DFT results

| Compound | Symmetry | System | Theory | V/N [Å3/atom] | measured |
|---|---|---|---|---|---|
| ordered Sn₀.₇₅Ge₀.₂₅ | P-4m2 | ε_biax = -1.6% in the (001) plane | PW91 | 32.9 | - |
| ordered Hf₀.₅Zr₀.₅O₂ | C2/m | C2/m ordering, 75% unlike pairs | r2SCAN | 14.1 | - |
| MgGeN2 | P3m1 | -0.75% biaxial strain in the (0001) plane | PBE+D3(BJ) | 11.8 | - |
| ordered Cd₀.₇₅Zn₀.₂₅S | Cm | +2.4% [100] uniaxial strain | r2SCAN | 24.0 | - |
| AlN₄Sc₂Y | I4/mmm | - | PET-OMAD-S+D3(BJ) (machine-learned potential) | 11.1 | - |
| VN | P63/mmc | - | r2SCAN | 8.5 | VN (Fm-3m): volume 8.77 Å³/atom (diffraction) |
| C₂Nb₂Sr | P2/m | ε_biax = -2% in the (010) plane | r2SCAN | 17.1 | - |
| Al3InP4 | P-43m | -0.5% biaxial strain in the (001) plane | SevenNet-l3i5 (machine-learned potential) | 22.0 | - |
| diamond-cubic germanium | - | - | PBE | 24.0 | volume 22.63 Å³/atom (diffraction) |
| Cd₄O₈SiSn | F-43m | - | SevenNet-l3i5 (machine-learned potential) | 13.4 | - |
| ordered CoSi₀.₅Ge₀.₅ | P4/mmm | -2% [110] uniaxial strain | LDA | 10.9 | - |
| tetragonal ruthenium sesquisilicide | - | ε_biax = +1.5% in the (001) plane | PBEsol | 13.9 | unstrained Ru2Si3 (P-4c2): volume 13.47 Å³/atom (diffraction) |